MACE-MPA-0 (machine-learned potential) run on rhombohedral potassium lithium lanthanum iodide (KLi2LaI6) in R3 finished: V/N = 40 A^3/atom
r2SCAN run on monoclinic dicobalt triselenide in P21/m, uniaxially strained by -0.5% along [001] finished: V/N = 17 A^3/atom
rigid-ion Morse (force field) run on rocksalt burnt lime, uniaxially strained by -1.2% along [110] finished: V/N = 14 A^3/atom; vs experiment: unstrained CaO (Fm-3m): volume = 13.92 Å³/atom (298 K, diffraction)
OFR2 run on orthorhombic Nb3TeSe in Cmcm (remark: doubtful) finished: near-Fermi-level density of states (DOS, window half-width ≈ 0.2 eV) = 0.495 states/eV per atom
HSEsol run on triclinic C14H14N4O4 in P-1, P = 1 GPa finished: theoretical direct band gap = 3.104 eV
OFR2 run on monoclinic tin vanadium sulfide (SnV2S6) in C2/m, treated as non-magnetic (remark: doubtful: it includes the strain energy of another functional's geometry) finished: ΔE with respect to the FM-initialized state = 84.49 meV per V atom
rVV10 run on C14H20AgF12N2O2 in P2/c finished: frequency of the lowest Γ-point optical mode (negative values denote imaginary frequencies) = 27.43 1/cm
GAM run on monoclinic zinc tungsten oxide in P2/c, ε_biax = +2% in the (010) plane, all other strains zero finished: CBM effective mass = 1.64 m0
PET-OMat-S (machine-learned potential) run on PbSn2Te3 in P-3m1 finished: frequency of the lowest Γ-point optical mode (negative values denote imaginary frequencies) = -26.79 1/cm
r2SCAN run on rocksalt zinc monosulfide (remark: doubtful: the gap is so narrow that the bands may be crossed or inverted) finished: theoretical band-gap energy = 0.1 eV; vs experiment: ZnS (β, zincblende, F-43m): band gap = 3.84 eV
r2SCAN run on rhombohedral MgHg4SeTe4 in R3m finished: D_calc = 6.918 g/cm^3, mean distance to the closest neighbouring atom = 2.783 Å, a-axis lattice constant = 4.589 Å, lattice parameter c = 55.91 Å, ⟨dNN⟩ (Hg site, 4-fold coordination) = 2.810 Å
SOGGA11 run on tetragonal Cd2SnSiP4 in I-4 finished: CBM effective mass = 0.18 m0